Compound; Symmetry; Case; Method; Result; experimental value
monoclinic Li₂BiSbSe₄; P2/m; -; rev-vdW-DF2; calculated lowest direct bandgap 0.733 eV; -
HP1-SiS₂; P2₁/c; uniaxial strain ∥ [010]: +0.8%; N12-SX; calculated lowest direct bandgap 4.595 eV; -
SrCaBi4O8; Cm; +2.4% biaxial strain in the (100) plane, other dimensions held; r²SCAN+D3(BJ); calculated lowest direct bandgap 3.228 eV; -
monoclinic NaSnH; P2₁/m; -; HISS+SOC; "calculated lowest direct bandgap 0.494 eV; directionally averaged hole effective mass (harmonic mean) 0.159 m₀"; -
tetragonal MgZnGeS₄; I-4; uniaxial strain ∥ [110]: +2.4%; optB88-vdW; calculated lowest direct bandgap 2.029 eV; -
Cs2Li3At5; C2/m; +3.6% biaxial strain in the (100) plane; optB88-vdW; calculated lowest direct bandgap 2.946 eV; -
α-Zn₂V₂O₇; -; uniaxial strain ∥ [001]: -1%; DFT-HSE06; "calculated lowest direct bandgap 4.357 eV; E_strain 0.529 meV/atom; uniaxial stress (tension positive) -1.247 GPa"; -
orthorhombic GeO₂; Pna2₁; uniaxial strain ∥ [100]: -0.5%; DFT (LDA); calculated lowest direct bandgap 4.017 eV; unstrained GeO2 (rutile, P42/mnm): band gap = 4.68 eV (10 K, optical absorption)
tetragonal SiO₂; I-4; -; GLLB-SC; calculated lowest direct bandgap 10.35 eV; SiO2 (P42/mnm): optical gap = 8.75 eV (single crystal, 290 K, optical absorption threshold)
CdGa2Se4; P-42m; -; DFT-HSE06; calculated lowest direct bandgap 1.962 eV; CdGa2Se4 (thiogallate, I-4): smallest direct gap = 2.32 eV (300 K, allowed transition, optical)
CdHg2In3Sb3Se3; Cm; -; B3PW91; calculated lowest direct bandgap 0.456 eV; -
CsPbCO3F; P-6m2; -; DFT-HSE06; calculated lowest direct bandgap 5.046 eV; -
orthorhombic GeGa₂O₄; Ama2; -2% (010) biaxial strain; DFT (LDA); calculated lowest direct bandgap 3.318 eV; -
tetragonal MgAg₂SnTe₄; P-42m; -; DFT-HSE06; calculated lowest direct bandgap 0.537 eV; -
CaS2; I4/mcm; on the lattice of SrS2; DFT (LDA); calculated lowest direct bandgap 1.679 eV; -
trigonal Mg₂Cd₂SSe₃; P3m1; +2% (11-20) biaxial strain; DFT-HSE06; calculated lowest direct bandgap 2.075 eV; -
Xe; P63/mmc; at 1.5 GPa; HSE06+D3; calculated lowest direct bandgap 7.488 eV; Xe (fcc, Fm-3m) at ambient pressure: band gap = 9.3 eV
rhombohedral ordered ZnSe₀.₅Te₀.₅; R3m; -; DFT-r2SCAN; calculated lowest direct bandgap 1.044 eV; ZnSe0.5Te0.5 (alloy, F-43m): band gap = 2.12 eV
BeScAlSe4; I-4; on the lattice of BeGaAlSe4; DD-r²SCANH; calculated lowest direct bandgap 3.646 eV; -
rhombohedral CdHgZn₂S₄; R3m; uniaxial strain ∥ [11-20]: -1.5%; DFT-HSE06; "calculated lowest direct bandgap 1.611 eV; E_strain 1.046 meV/atom; uniaxial stress (tension positive) -0.985 GPa"; -
In2Al3N5; R3m; at 10 GPa; evGW@r²SCAN; calculated lowest direct bandgap 2.563 eV; -
rhombohedral RbLi₂As; R-3m; -; DFT-r2SCAN; calculated lowest direct bandgap 0.795 eV; -
monoclinic BiGaS₃; P2₁/m; -; DFT-HSE06; "calculated lowest direct bandgap 2.490 eV; directionally averaged hole effective mass (harmonic mean) 1.497 m₀"; -
trigonal Cs₆OTe₂; P-3m1; -; SOGGA11-X; calculated lowest direct bandgap 3.790 eV; -